Simulation summary

MnFeSe2 [P-4m2]; LDA+SOC; total magnetic moment per atom 0.78 Bohr magnetons per atom
VRh$_{2}$Ga [Fm-3m, cubic]; r²SCAN; total magnetic moment per atom 0.49 Bohr magnetons per atom
TaV2MoO6 [R3], at 5 GPa; r²SCAN (remark: doubtful); total magnetic moment per atom 0.30 Bohr magnetons per atom
MnFeAl$_{2}$ [P4/mmm, tetragonal], +1% isotropic strain within the (100) plane; HSE; total magnetic moment per atom 1.47 Bohr magnetons per atom [experiment: unstrained MnFeAl2 (alloy, Pm-3m): saturation moment per atom 0.44 μB (2 K, SQUID)]
Ba$_{2}$FeAgO$_{6}$ [Fm-3m, cubic]; MS-PBEl (remark: not the ground state); total magnetic moment per atom 0.32 Bohr magnetons per atom
Fe$_{3}$Ga [Immm, orthorhombic], uniaxially strained by +1% along [010]; SCAN; total magnetic moment per atom 1.91 Bohr magnetons per atom
NiAuTe [F-43m], on the lattice of NiCuTe; r²SCAN+rVV10; total magnetic moment per atom 0.00 Bohr magnetons per atom
InVO2 [R-3m]; r²SCAN; total magnetic moment per atom 0.46 Bohr magnetons per atom
CuAl2-type FeGe$_{2}$, P = 6 GPa; rMGGAC; total magnetic moment per atom 0.52 Bohr magnetons per atom
Mn$_{2}$AlB$_{2}$ MAB phase, +1% isotropic strain within the (001) plane; r²SCAN+rVV10; total magnetic moment per atom 0.20 Bohr magnetons per atom
MoCd$_{4}$ [Im-3m, cubic], at the lattice parameters of MoIn$_{4}$; HISS; total magnetic moment per atom 0.80 Bohr magnetons per atom
TiCuAu [I4mm, tetragonal]; WC; total magnetic moment per atom 0.10 Bohr magnetons per atom
awaruite (Ni$_{3}$Fe), uniaxially strained by -2% along [110]; OFR2; total magnetic moment per atom 1.23 Bohr magnetons per atom [experiment: unstrained Ni3Fe (Pm-3m): saturation moment per atom 1.183 μB (magnetic induction)]
FeCo$_{2}$AlC [P4/mmm, tetragonal], -2% isotropic strain within the (100) plane; WC; total magnetic moment per atom 0.21 Bohr magnetons per atom
Cu$_{2}$NiO$_{2}$ [P-3m1, trigonal]; GGA-PBEsol; total magnetic moment per atom 0.17 Bohr magnetons per atom
CoIr$_{5}$ [P4/mmm, tetragonal]; HSE; total magnetic moment per atom 0.32 Bohr magnetons per atom
GdNi$_{2}$B$_{2}$C [I4/mmm, tetragonal]; GGA-PBEsol; total magnetic moment per atom 1.17 Bohr magnetons per atom [experiment: saturation moment per atom 1.2 μB (single crystal, in a saturating field, 1.5 K, extraction magnetometry)]
NbMoSeTe$_{3}$ [P3m1, trigonal], +3% isotropic strain within the (0001) plane; r²SCAN; total magnetic moment per atom 0.14 Bohr magnetons per atom
CoRuAg [I4mm]; BEEF-vdW; total magnetic moment per atom 0.44 Bohr magnetons per atom
rhombohedral BiFeO$_{3}$ [R3c, rhombohedral], [0001] axis strained by -1.5%, remaining dimensions unchanged; DD-PBE0; total magnetic moment per atom 0.00 Bohr magnetons per atom [experiment: BiFeO3 (perovskite): saturation moment per atom 0.01 μB (in a saturating field, 5 K, weak ferromagnetism of canted antiferromagnet, epitaxial film, SQUID magnetometry)]
MnRh$_{2}$Ga [Fm-3m, cubic], uniaxially strained by +1.5% along [001]; r²SCAN+rVV10; total magnetic moment per atom 1.08 Bohr magnetons per atom
NbRhCo3Ni [R3m]; r²SCAN; total magnetic moment per atom 0.93 Bohr magnetons per atom
MoV$_{2}$S$_{6}$ [R-3, rhombohedral], at the lattice parameters of MoSn$_{2}$S$_{6}$; optB88-vdW; total magnetic moment per atom 0.44 Bohr magnetons per atom
Ca$_{2}$Au$_{2}$CoNiP$_{4}$ [C222, orthorhombic]; HISS (remark: doubtful: the cell isn't fully relaxed); total magnetic moment per atom 0.18 Bohr magnetons per atom
TaMo$_{2}$CrO$_{6}$ [R3, rhombohedral]; r²SCAN+rVV10 (remark: doubtful); total magnetic moment per atom 0.10 Bohr magnetons per atom
CoFeB$_{2}$ [Amm2, orthorhombic]; r²SCAN; total magnetic moment per atom 0.29 Bohr magnetons per atom
ScRuCo$_{2}$C [P4/mmm, tetragonal], +2% biaxial (001) strain at constant perpendicular cell length; PBEsol+SOC; total magnetic moment per atom 0.20 Bohr magnetons per atom
L10 MnAl, -2.4% biaxial (110) strain at constant perpendicular cell length; r²SCAN+SOC; total magnetic moment per atom 1.30 Bohr magnetons per atom
EuAgBi [P6$_{3}$mc, hexagonal]; LDA (VWN); total magnetic moment per atom 2.33 Bohr magnetons per atom
ZnCrF$_{6}$ [R-3, rhombohedral], uniaxially strained by -1.2% along [0001]; HISS; total magnetic moment per atom 0.25 Bohr magnetons per atom
TiFeNiAl [F-43m, cubic]; LAK; total magnetic moment per atom 0.25 Bohr magnetons per atom
Co$_{2}$NiAl [P4/mmm, tetragonal], P = 12 GPa; WC; total magnetic moment per atom 0.67 Bohr magnetons per atom